Computed values

formula, symmetry, case, method, V/N [Å3/atom], observed
cubic Li2MgPb, "F-43m, cubic", -, r2SCAN, 20.2, Li2MgPb (Fm-3m): volume 19.49 Å³/atom (diffraction)
CdI, P-3m1, -, r2SCAN+rVV10, 37.1, -
rhombohedral AlSe (aluminum monoselenide), "R3m, rhombohedral", -, r2SCAN+rVV10, 25.0, -
monoclinic Ce(NH2)N, "P21, monoclinic", treated as non-magnetic, r2SCAN+rVV10, 10.2, -
cubic LiPt2Al, "Fm-3m, cubic", -, r2SCAN, 13.3, -
tetragonal CsIrGe, "I4/mmm, tetragonal", -, r2SCAN, 37.6, -
Rh3PbGe2, P21/c, -, r2SCAN, 16.8, -
La6ThO10(O2), P2/m, -, r2SCAN, 16.4, -
cubic Cs2Mg2Mo3O12, "P213, cubic", -, r2SCAN, 16.9, -
Ag2BeCl4, Fd-3m, -, r2SCAN+rVV10, 20.4, -
orthorhombic Th4Rh4PbSn, "Pmmm, orthorhombic", -, r2SCAN, 22.9, -
tetragonal Mg4TeSe2S, "P-4m2, tetragonal", -, r2SCAN+rVV10, 26.7, -
tetragonal PbHfO4, "I41/a, tetragonal", -, r2SCAN+rVV10, 11.9, -
beta-platinum dioxide, -, -, r2SCAN, 10.7, -
vacancy-ordered double perovskite Rb2ZrI6, "Fm-3m, cubic", -, r2SCAN+rVV10, 42.2, -
monoclinic Cd4SiS6, "Cc, monoclinic", -, r2SCAN+rVV10, 22.9, volume 22.78 Å³/atom (diffraction)